Calculated properties

crystal  space group  case  method  remark  calculated E_gap [eV]  observed
NbAu2Co  P4/mmm, No. 123  -  PBEsol+DMFT  -  0.0  -
MoWGe4  Cmmm  -  TPSS  -  0.0  -
1T-tin diselenide  P-3m1, No. 164  -  HSE06+D3  -  1.4  band gap = 1.21 eV (300 K, piezoreflectance)
cubic indium germanate  -  -  SCAN+rVV10  -  2.0  In2Ge2O7 (C2/m): band gap = 4.43 eV
Ba2Mg4Au2ZnCd  P4mm, No. 99  -  LDA  -  0.0  -
C4H4TlI3N2  P-1, No. 2  at 4 gigapascals  mBJ  -  1.9  -
C12H28NiP2Se4  P21/c, No. 14  at 3 gigapascals  DD-RSH-CAM  -  5.3  -
ordered WS1.5Se0.5  Cm, No. 8  (100) plane strained biaxially by +2.4%  GFN1-xTB (tight binding)  doubtful: it relaxed to a cell whose proportions differ from the given one's by over 8%  1.3  -
BaMoW2Se3  P21/m  -  WC  -  0.0  -
HoSb2O4Cl  P4/mmm, No. 123  -  BLYP+U  -  1.2  -
Ca2AlCrF10  P-1, No. 2  at 6 gigapascals  HSE03  -  5.3  -
Al2Ga2N3As  P3m1, No. 156  ε = -3.6% along [0001], all other strain components zero  r2SCAN  -  0.0  -